crystal  symmetry  case  measured  functional  remark  result
ordered Ba₀.₅Sr₀.₅TiO₃  P4mm, no. 99  Fe(Ti) (6-fold site), 1 in 6  Ba0.5Sr0.5TiO3 (alloy, Pm-3m): optical gap 3.05 eV (film, spin-coated at 5500 rpm on Si, annealed at 850 C, Tauc plot from reflectance)  PBE0  doubtful  calculated maximum bandgap in the neighbourhood of the Fermi energy 1.622 eV
Hf₃VN₄  R-3m, no. 166  Zr(Hf) (site 1 of 2), 8.33% Zr  -  RPBE  doubtful: the cells may differ in a second way, such as a distortion that only some of them made, so their differences needn't come from the stated change  average DOS within approximately ±0.4 eV of the Fermi level 0.381 states/eV per atom
Ba₃Ti₂O₇  Fmm2, no. 42  H(O) (site 3 of 3), 1 in 14  -  r2SCAN  -  a 5.677 Å; b-axis length 21.41 Å; unit-cell parameter c 5.679 Å; mean distance between the dopant and its 2 nearest neighbours 2.175 Å; relative change in volume per atom 0.091 %
TiCu2Al  P4mm  (110) surface, 4.1 Å film  -  r2SCAN  -  calculated band gap 0.00 eV
cubic BAs  F-43m  (110) surface, 10.2 Å film  -  PBE  -  valence band maximum below the vacuum level 5.15 eV
Ge2SiC  P3m1  (11-20) surface, 3.6 Å film  -  PBEsol  -  average DOS within approximately ±0.2 eV of the Fermi level 0.125 states/eV per atom
orthorhombic nickel monogermanide  -  (100)-oriented surface, 8.0 Å film  -  r2SCAN  -  average DOS within approximately ±0.2 eV of the Fermi level 0.550 states/eV per atom
Si₃C  P-4m2, no. 115  P(Si) (next to 4 Si), under +1.2% of biaxial strain in the (001) plane, 1 in 24  -  PET-OMat-S (machine-learned potential)  -  substitution energy E_sub -0.78 eV
SrCd₂As₂  P-3m1, no. 164  (10-11)-oriented surface, 6.8 Å film  -  PBE  -  valence band maximum below the vacuum level 3.84 eV
zirconium(IV) silicate  F-43m, no. 216  neutral V(O), 24-atom cell, from the pure elements  -  PBE  -  formation energy 5.85 eV
In₂GaSb₃  I-4m2, no. 119  (100)-oriented surface, 6.9 Å film  -  PET-OMat-S (machine-learned potential)  -  surface energy γ 0.39 J/m²
graphite (carbon)  P6₃/mmc, no. 194  -  volume 8.82 Å³/atom (diffraction)  LDA  -  V/N 8.6 Å³ per atom